formula, space group, functional, remark, result, observed
CeMoB4, Cmmm, r2SCAN meta-GGA, the magnetic order is undecided, "maximum magnetic moment on an individual atom 0.07 μB; magnetic polarization J 0.02 T; magnitude of the spin polarization at the Fermi level 18 %; lowest energy among non-FM spin configurations, referenced to FM 0.0 meV per magnetic atom", -
Gd2CoGa3, P6/mmm, r2SCAN meta-GGA, -, "maximum magnetic moment on an individual atom 7.23 μB; magnetic polarization J 1.34 T; magnitude of the spin polarization at the Fermi level 32 %; lowest energy among non-FM spin configurations, referenced to FM -67.1 meV per magnetic atom", -
Cu2O(SO4), C2/m, DFT (PBE), -, maximum magnetic moment on an individual atom 0.50 μB; magnetic polarization J 0.00 T, "ordered moment 0.86 μB (monoclinic dolerophanite, for Cu, 1.5 K, neutron powder diffraction); CuS0.5O2.5 (alloy, C2/m): saturation moment per atom 0.0575 μB (along b, 1.5 K, neutron diffraction)"
Ba2TiReO6, P4/mmm, r2SCAN meta-GGA, -, "maximum magnetic moment on an individual atom 1.11 μB; magnetic polarization J 0.00 T; lowest energy among non-FM spin configurations, referenced to FM -363 meV per magnetic atom", -
Fe4O5, Cmcm, r2SCAN+U, -, "maximum magnetic moment on an individual atom 3.95 μB; magnetic polarization J 0.00 T; magnitude of the spin polarization at the Fermi level 99 %; lowest energy among non-FM spin configurations, referenced to FM -48 meV per magnetic atom", -
Li4MnCl5, P4/nmm, r2SCAN+U+rVV10, -, "maximum magnetic moment on an individual atom 4.71 μB; magnetic polarization J 0.00 T; magnitude of the spin polarization at the Fermi level 0.0 %; lowest energy among non-FM spin configurations, referenced to FM -105 meV per magnetic atom", -
EuCuSn2, Cmcm, r2SCAN meta-GGA, -, "maximum magnetic moment on an individual atom 6.88 μB; magnetic polarization J 0.00 T; magnitude of the spin polarization at the Fermi level 0.0 %; lowest energy among non-FM spin configurations, referenced to FM -9 meV per magnetic atom", -
CuFe2(AsO4)2(OH)2, P-1, r2SCAN+U, -, maximum magnetic moment on an individual atom 3.96 μB; magnetic polarization J 0.00 T, -
Fe3Ir3Ga2, R-3m, r2SCAN meta-GGA, the magnetic order is undecided, "maximum magnetic moment on an individual atom 3.19 μB; magnetic polarization J 1.05 T; magnitude of the spin polarization at the Fermi level 24 %; lowest energy among non-FM spin configurations, referenced to FM 0.0 meV per magnetic atom", -
Pa3UN6, P2/m, DFT (PBE), -, "maximum magnetic moment on an individual atom 0.83 μB; magnetic polarization J 0.00 T; magnitude of the spin polarization at the Fermi level 0.0 %; lowest energy among non-FM spin configurations, referenced to FM -18 meV per magnetic atom", -
Cu6CoO8, Fm-3m, r2SCAN meta-GGA, -, "maximum magnetic moment on an individual atom 2.41 μB; magnetic polarization J 0.02 T; magnitude of the spin polarization at the Fermi level 5 %; lowest energy among non-FM spin configurations, referenced to FM 67 meV per magnetic atom", -
CsCrF3, P4/mbm, r2SCAN+U, -, "maximum magnetic moment on an individual atom 3.08 μB; magnetic polarization J 0.00 T; lowest energy among non-FM spin configurations, referenced to FM -7 meV per magnetic atom", -